compound	space group	case	functional	remark	result	experiment
InNaRbKF6	F-43m	-	DFT (PBEsol)	-	ΔH_f -2.73 eV per atom	-
cubic FeBaO3	-	-	r2SCAN+SOC	-	magnetic moment 0.80 Bohr magnetons per atom	saturation moment per atom = 0.7 μB (cubic perovskite, powder, in a saturating field, magnetisation)
Sn2Mn2Ba	I4/mmm	+1.5% [100]/[001] shear strain	DFT (PBEsol)	doubtful: a reported test of magnetic order or of stability may not show what is said of it	energy difference ΔE with respect to the unstrained lattice -0.860 meV/atom; τ -0.352 GPa	-
KBr2Cl	R-3m	-	HSE06 hybrid DFT	-	highest zone-center phonon frequency of the computed cell 177.8 cm-1; KBr3–KCl3 mixing energy (R-3m endmembers as reference) 74.38 meV/atom	-
AlCo2Ta	P4/mmm	-	HSE06 hybrid DFT	-	density of states N(E) averaged over approximately E_F ± 0.2 eV 0.433 states/eV per atom; average Fermi velocity 6.706 10⁵ m/s	-
CuC2NH2Br	P-1	ε_biax = -1.2% in the (010) plane	r2SCAN+D4	-	average volume per atom 13.3 Å3/atom	unstrained CuC2NH2Br (P-1): volume = 13.89 Å³/atom (120 K, diffraction)
AlCaSr2	P4/mmm	-	OFR2	-	average volume per atom 38.6 Å3/atom	-
PtO2	P63mc	-	HSE06+D3(BJ)	-	calculated band gap E_g 3.01 eV	PtO2 (P-3m1): band gap = 1.3 eV (film, optical)
Cd3SeC3	P-6m2	-	revTPSS	-	average volume per atom 16.6 Å3/atom	-
CaLaPdAg	F-43m	-	HSE06 hybrid DFT	-	elastic constant C44 19.10 GPa; ν_H 0.334; polycrystalline longitudinal sound velocity 3.538 km s⁻¹; v_t (polycrystal) 1.768 km s⁻¹; Debye temperature (elastic) 201.3 K	-
Sc2Sr3O5S	P4/mmm	ε_biax = +2.25% in the (001) plane	DFT (PBEsol)	-	average volume per atom 16.3 Å3/atom	-
ZnCd2SeTe2	I-4m2	+2.4% [001]/[100] shear strain	Stillinger-Weber (force field)	without LO-TO splitting	highest Γ-point phonon frequency 266 cm-1	-
B2 potassium hydride	-	(001) biaxial strain, ε_∥ = +2.4%, ε_⊥ = 0	PET-OMat-S+D3(BJ) (machine-learned potential)	without LO-TO splitting	highest Γ-point phonon frequency 410 cm-1	-
HfPd2Al	P63/mmc	-	DFT-LDA	-	density of states N(E) averaged over approximately E_F ± 0.2 eV 0.561 states/eV per atom	-
Au2RbCs3P2	Pm	-	r2SCAN meta-GGA	-	unit-cell parameter a 6.510 angstrom; lattice constant b 6.647 angstrom; c-axis length 6.739 angstrom; density 5.684 g/cc; mean NN distance 3.007 angstrom; ∠(a, c) of the conventional cell 109.7 °	-
RbCsCaH4	I4mm	-	DFT (PBEsol)	-	static dielectric constant ε_0 9.5	-
Zn2Hg2CdS5	R3m	-	DFT (PBEsol)	-	elastic constant C13 47.88 GPa; elastic constant C33 119.6 GPa; elastic constant C44 18.32 GPa; ν_H 0.356; polycrystalline longitudinal sound velocity 3.967 km s⁻¹; v_t (polycrystal) 1.877 km s⁻¹	-
zinc-blende BeSe	F-43m	+4.5% shear strain between [001] and [110]	DFT (PBEsol)	-	calculated E_g^dir 3.895 eV	unstrained BeSe (zincblende, F-43m): smallest direct gap = 5.5 eV (direct gap at zone centre)
AlLuB2O6	R-3	-	r2SCAN meta-GGA	without LO-TO splitting	highest Γ-point phonon frequency 1262 cm-1	-
WZrSe4	P2/m	in the unit cell of ZrTiSe4	HSE06 hybrid DFT	-	calculated band gap E_g 0.00 eV	-
ZrAuZn	I4mm	-	HSE06 hybrid DFT	-	density of states N(E) averaged over approximately E_F ± 0.2 eV 0.615 states/eV per atom; average Fermi velocity 4.898 10⁵ m/s	-
YHBrI	P63mc	-1% uniaxial strain along [0001]	HSE06+D3	-	unit-cell parameter a 3.900 angstrom; c-axis length 14.94 angstrom; density 5.008 g/cc; mean NN distance 2.625 angstrom; shortest Y nearest-neighbour distance 2.252 angstrom; distance from Y to its farthest first-shell neighbor 2.252 angstrom	-
Zn4BeSTe4	I-4	-	DFT (PBEsol)	-	bulk modulus 57 GPa	-
Zn2GeSiN4	I-4	ε_biax = -2% in the (001) plane	DD-RSH-CAM	-	calculated band gap E_g 4.76 eV	-